Calculated properties

Q: What does r²SCAN give for Sc4GeS3 (space group Cmmm)?
A: The heat of formation is -1.8 eV per atom.

Q: What does r²SCAN+U give for monoclinic Cu2FeNa3O6 (space group C2/m) (remark: the magnetic order is undecided)?
A: The maximum on-site magnetic moment is 2.93 μ_B, the magnetization is 0.46 T and the energy change from FM to the most stable non-FM ordering is 0.0 meV per magnetic atom.

Task: estimate the r²SCAN result for tetragonal Cu2GaInTe4 (space group I-42m) (temperature: 300).
Answer: c-axis κ_lat at 300 K from first-principles Boltzmann transport (r²SCAN) 7.47 W/m·K

Q: What does r²SCAN give for Zr2TaC3 (space group Immm)?
A: The computed band gap is 0.0 eV.

Task: estimate the r²SCAN+rVV10 result for orthorhombic AlHf3N (011) (space group Cmcm).
Answer: surface formation energy 2.4 J m-2

Task: estimate the r²SCAN+rVV10 result for monoclinic AgInSeTe (space group Cc).
Answer: lattice thermal conductivity along the a axis at 300 K from the Boltzmann transport equation with r2SCAN 0.88 W/m·K, lattice thermal cond. κ_latt ∥ b (T = 300 K, r2SCAN, Boltzmann eq.) 0.88 W/m·K, c-axis κ_lat at 300 K from first-principles Boltzmann transport (r²SCAN) 1.01 W/m·K, MFP below which phonons contribute 50% of κ_lat at 300 K (r²SCAN, BTE) 25.8 nm, Tr(κ_L)/3 of the isotopically pure material at 300 K (BTE, r2SCAN functional) 0.93 W/m·K and four-phonon (4ph) share of scattering among the phonons responsible for heat transport at 300 K from the Peierls–Boltzmann equation in r2SCAN 32.2 %

Q: What does HSE06, on the structure from r²SCAN+rVV10 give for rhombohedral AlAsCdSe (space group R3m)?
A: The high-frequency dielectric constant (HSE06) is 7.19.

Q: What does full matrix elements in PBEsol, on HSE06's bands give for defect chalcopyrite Al2Te4Zn (carriers: holes)?
A: The full-matrix-element hole mobility is 84 cm²/Vs.

Task: estimate the r²SCAN+rVV10 result for erniggliite (As2S6SnTl2).
Answer: computed band gap 1.2 eV
As measured, As2S6SnTl2 (P-3) has an optical gap of 1.68 eV (at an unstated temperature, by diffuse reflectance).

Task: estimate the r²SCAN result for orthorhombic B4VW2 (017) (space group Immm).
Answer: work function Φ 4.5 eV

Q: What does DD-RSH-CAM with spin-orbit coupling give for baddeleyite-type NbON (space group P21/c)?
A: The computed band gap is 2.8 eV.
When NbON (P21/c) is measured, the optical gap is 2.1 eV (at an unstated temperature, on a film).

Task: estimate the r²SCAN result for β-Al2TiO5 (space group Cmcm).
Answer: max. principal κ_L (300 K, BTE, r2SCAN) 13.25 W/m·K

Q: What does r²SCAN+rVV10, from the Fermi surface give for orthorhombic SbSc5Se4 (space group Immm)?
A: The directionally averaged Drude plasma energy is 4.59 eV.

Q: What does r²SCAN give for orthorhombic EuIn2Rh (space group Cmcm)?
A: The ρ is 8.80 g/cm3, the energy relative to competing phases is -37 meV per atom, the E_coh per atom is 3.76 eV per atom and the density of states at the Fermi energy is 0.71 per eV per atom.

Task: estimate the r²SCAN+rVV10, with independent particles result for monoclinic Nb5Se8 (space group C2/m).
Answer: extinction coefficient κ of the film at a wavelength of 193 nm 2.07 and optical constant n of the film at a wavelength of 193 nm 1.80

Q: What does HSEsol give for orthorhombic AlIn2N3 (space group Cmc21)?
A: The ε_∞ is 5.57, the minimum optical phonon frequency at q = 0 is 108 cm⁻¹ and the ω_max(Γ) with LO–TO splitting is 776 cm⁻¹.

Task: estimate the r²SCAN result for tetragonal NiRhSn4 (space group I422).
Answer: transport spin polarization (negative if minority spins dominate) 0.00 %, smallest principal value of the plasma frequency tensor 4.08 eV, largest plasma energy ħω_p along any direction 4.89 eV, ρλ 17.6 10⁻¹⁶ Ω m², ρ × λ (best axis) 16.0 10⁻¹⁶ Ω m² and ρλ along the worst axis 21.8 10⁻¹⁶ Ω m²

Task: estimate the strained cells' stresses (r²SCAN+rVV10) result for orthorhombic Al2MgN4Si (space group Pmn21) (temperature: 900, bands: hse06, carriers: holes, doping: 19).
Answer: AMSET input longitudinal modulus 364 GPa

Q: What does r²SCAN give for orthorhombic Ag5Cd5La2 (space group Pmmm)?
A: The heat of formation is -0.3 eV per atom.

Q: What does r²SCAN give for the (10-12) surface of SrCe2N3 (space group P63/mmc)?
A: The work function Φ is 2.3 eV.

Q: What does Boltzmann equation in r²SCAN give for stannite Cu2GeS4Zn?
A: The off-diagonal fraction κ_OD/κ_L at 300 K (BTE, r2SCAN) is 1.78 %, the anisotropy factor κ_lat(max)/κ_lat(min) at T = 300 K from the BTE with the r2SCAN meta-GGA is 1.15, the lowest directional κ_L at 300 K (r2SCAN) is 8.40 W/m·K, the mean relative spectral width of the phonon modes at 300 K from Boltzmann transport theory at the r²SCAN level is 2.40 % and the lattice thermal conductivity (κ_xx + κ_yy + κ_zz)/3 at 300 K (r2SCAN, BTE) is 9.20 W/m·K.

Q: What does phonons alone in r²SCAN, at 300 K give for rock-salt NdSe (space group Fm-3m)?
A: The electronic mean free path ℓ at T = 300 K calculated with r²SCAN is 3.8 nm.

Q: What does r²SCAN give for tetragonal Ir2Si2Th (space group P4/nmm)?
A: The heat of formation is -1.2 eV per atom.

Task: estimate the r²SCAN result for orthorhombic Au5InZn (space group Cmcm).
Answer: heat of formation -0.1 eV per atom